When vacancy-ordered double perovskite cesium hexachlorostannate (110) (space group Fm-3m) (t_film = 7.3 Å) is calculated with PBEsol+D3(BJ), the EA is 4.00 eV.
When the (11-20) surface of Cd2AsBr (space group P3m1) (4.4 Å film) is calculated with HSE06, the ionization potential is 5.96 eV.
When CaF2-type nickel disilicide (110) (t_film = 7.7 Å) is calculated with r2SCAN, the DOS within ~0.2 eV of E_F is 0.250 states/eV per atom.
When SnSiGe8C2 (space group Cm) is calculated with PBEsol, the average nearest-neighbor distance for tin atoms is 2.334 Å and the average nearest-neighbor distance for silicon atoms is 1.887 Å.
We ran r2SCAN on a Ga-on-Si substitution (Ga_{Si}) (site 1 of 2) in WMoSi2C4 (space group P3m1) (sublattice concentration 1/8) and found that its energy of substitution is 1.56 eV.
We ran LDA on Fe3Co2Ni (space group P4/mmm) and found that its lattice parameter along the a axis is 2.810 Å and its c lattice constant is 8.033 Å.
When a free-standing 2D crystal of ordered SnS0.5Se1.5 (space group Cm) (1L nanosheet) is calculated with PBE+D3(BJ), the direction-averaged hole mass m_h (harmonic mean) is 0.400 mₑ.
When F substituting for O (next to 2 Fe) in Ba2FeNbO6 (space group P4/mmm) (16.7% F) is calculated with PBEsol (remark: not the ground state), the DOS within ~0.4 eV of E_F is 0.303 states/eV per atom, the spin polarisation in the vicinity of the Fermi level is -58.19 %, the total magnetic moment per cell is 3.889 μ_B and the largest local magnetic moment (spin contribution) is 3.493 μ_B.
We ran PBE on the molybdenum titanium carbide MoTiC2 (space group P-6m2) and found that its DOS within ~0.2 eV of E_F is 0.398 states/eV per atom and its average Fermi velocity is 5.731 10⁵ m/s.
We ran SevenNet-l3i5 (machine-learned potential) on the (010) surface of hafnium zirconium nitride HfZr2N3 (space group Immm) (t_film = 6.8 Å) and found that its surface energy is 1.27 J m-2.
We ran HSE06@PBE on a sheet of Sn2Ge2SSe3 (space group Pm) (2 layers) (remark: doubtful) and found that its ionization potential is 5.02 eV.
When the (001) surface of FeSi-type RuSi (space group P213) (7.1 Å film) is calculated with PBE, the mean distance to the closest neighbouring atom is 2.426 Å, the distance between the top and bottom atomic planes of the slab is 5.484 Å and the separation of the closest pair of atoms is 2.416 Å.
We ran PBEsol on Be3La2AsP3 (space group P-6m2) (remark: doubtful: it includes the strain energy of another functional's geometry) and found that its formation energy from the elements is -0.55 eV/atom.
When SnGe4SeTe4 (space group Cm) is calculated with r2SCAN+rVV10, the lattice parameter along the a axis is 7.237 Å, the b is 4.185 Å and the c lattice constant is 18.15 Å.
When ordered Mg0.4Cd0.6Te (space group Cm) is calculated with PBE, the calculated max. energy gap near E_F is 1.006 eV and the calculated ε(lowest unoccupied) − ε(highest occupied) is 1.006 eV. In the lab, Mg0.4Cd0.6Te (alloy, F-43m) shows a band gap of 2.35 eV (film, 5 K).
We ran LDA on a free-standing 2D crystal of yttrium niobium selenide YNbSe4 (space group P2/m) (1L nanosheet) (remark: doubtful: it includes the strain energy of another functional's geometry) and found that its formation energy from the elements is -1.04 eV/atom.